First-principles data

[PBEsol] Al₃AsSb₂ [Imm2, #44] (remark: without LO-TO splitting): highest phonon wavenumber at q = 0 (without LO–TO splitting) = 342 cm^-1
[PBEsol] HNTi [F-43m, #216] (remark: without LO-TO splitting): highest phonon wavenumber at q = 0 (without LO–TO splitting) = 1098 cm^-1
[PBEsol] BaLaO₅Ti₂ [P4/mmm, #123] (remark: without LO-TO splitting): highest phonon wavenumber at q = 0 (without LO–TO splitting) = 494 cm^-1
[PET-OMat-S+D3(BJ) (machine-learned potential)] BeZnTe2 [Pmn21] (remark: without LO-TO splitting): highest phonon wavenumber at q = 0 (without LO–TO splitting) = 500 cm^-1
[PBEsol] Au₂Ba [P6/mmm, #191] (remark: without LO-TO splitting): highest phonon wavenumber at q = 0 (without LO–TO splitting) = 115 cm^-1
[CAM-B3LYP] Li2MgThTe4 [P2/m] (remark: without LO-TO splitting): highest phonon wavenumber at q = 0 (without LO–TO splitting) = 242 cm^-1
[r2SCAN] Bi₂CaCdCs₂ [P-4m2, #115] (remark: without LO-TO splitting): highest phonon wavenumber at q = 0 (without LO–TO splitting) = 180 cm^-1
[MACE-MPA-0 (machine-learned potential)] Ge₅SSe₃Te [R3m, #160], pressure: 3 GPa (remark: doubtful: this method may have relaxed the cell to another structure than the given one; without LO-TO splitting): highest phonon wavenumber at q = 0 (without LO–TO splitting) = 207 cm^-1
[PBEsol] PdNiP [P-62m], on the lattice of PdNiAs (remark: without LO-TO splitting): highest phonon wavenumber at q = 0 (without LO–TO splitting) = 295 cm^-1
[GFN1-xTB (tight binding)] beta-Sn [I41/amd] (remark: without LO-TO splitting): highest phonon wavenumber at q = 0 (without LO–TO splitting) = 208 cm^-1 [measured: highest zone-centre phonon = 125.1 cm⁻¹ (beta-Sn, body-centred tetragonal, 300 K, Raman scattering)]
[r2SCAN] Cl₆Rb₂Zr [P-3m1, #164] (remark: without LO-TO splitting): highest phonon wavenumber at q = 0 (without LO–TO splitting) = 327 cm^-1
[PBEsol] CaO₅Sn₂ [Cmcm, #63] (remark: without LO-TO splitting): highest phonon wavenumber at q = 0 (without LO–TO splitting) = 710 cm^-1